First-principles data

We ran Stillinger-Weber (force field) on Cd₃ZnTeS₃ in No. 160 and found that its compression modulus is 62 GPa.
We ran PBEsol on Be₃LaYAs₄ in No. 187 and found that its compression modulus is 65 GPa.
We ran MACE-MPA-0 (machine-learned potential) on ZnSnO₃ in No. 155 and found that its compression modulus is 157 GPa.
When In₃GaS₄ in No. 6 is calculated with PBEsol, the compression modulus is 34 GPa.
When CuAg3I4 in P-43m is calculated with MACE-MPA-0 (machine-learned potential), the compression modulus is 29 GPa.
We ran rigid-ion Morse (force field) on anatase TiO2 in I41/amd and found that its compression modulus is 189 GPa. Experimentally, it has a bulk modulus of 179 GPa (anatase, isothermal, high-pressure compression).
When Zn5S4Se in R3m is calculated with PET-OMat-S (machine-learned potential), the compression modulus is 66 GPa.
We ran PET-OMat-S (machine-learned potential) on CrPtTe4 in P-3m1 and found that its compression modulus is 40 GPa.
When In₆AlGaN₈ in No. 8 is calculated with SevenNet-l3i5 (machine-learned potential), the compression modulus is 139 GPa.
We ran PBEsol on Hg₂Zn₃S₄Se in No. 44 and found that its compression modulus is 70 GPa.
We ran PET-MAD-S 1.6 (machine-learned potential) on Al₃GaAs₂Sb₂ in No. 25 and found that its compression modulus is 58 GPa.
We ran PET-OMat-S (machine-learned potential) on PdNiIn₃ in No. 156 and found that its compression modulus is 89 GPa.
When LaSnPb₂ in No. 123 is calculated with PBE, the compression modulus is 49 GPa.
When B3 ZnO is calculated with rigid-ion Morse (force field), the compression modulus is 152 GPa. In the lab, ZnO (zincite, P63mc) shows a bulk modulus of 138.9 GPa (polycrystal, 298 K, isothermal, 99% dense, ultrasonic interferometry).
When Rb₂LiAu₃ in No. 164 is calculated with PBE, the compression modulus is 16 GPa.
We ran LDA on gray tin (Sn) and found that its compression modulus is 46 GPa. Experiment gives it a bulk modulus of 43 GPa (diamond cubic (alpha)).
We ran PET-OMat-S (machine-learned potential) on Fe₂SbAsS₂ in No. 4 and found that its compression modulus is 153 GPa.
We ran PBEsol on Sr₂CaGa₃Ge₃H₃ in No. 146 and found that its compression modulus is 54 GPa.
We ran PET-MAD-S 1.6 (machine-learned potential) on CdHgTe₂ in No. 115 and found that its compression modulus is 38 GPa.
When MnCoFe₃Ni₃ in No. 115 is calculated with MEAM (force field), the compression modulus is 176 GPa.
When MgInGaSnN4 in Pm is calculated with MACE-MPA-0 (machine-learned potential), the compression modulus is 125 GPa.
When Zn4SnGeSi2O12 in R3 is calculated with MACE-MPA-0 (machine-learned potential), the compression modulus is 155 GPa.
We ran SevenNet-l3i5 (machine-learned potential) on TiV₃O₈ in No. 10 and found that its compression modulus is 225 GPa.
When Al₃In₃Ga₂P₂As₆ in No. 6 is calculated with PET-OMat-S (machine-learned potential), the compression modulus is 61 GPa.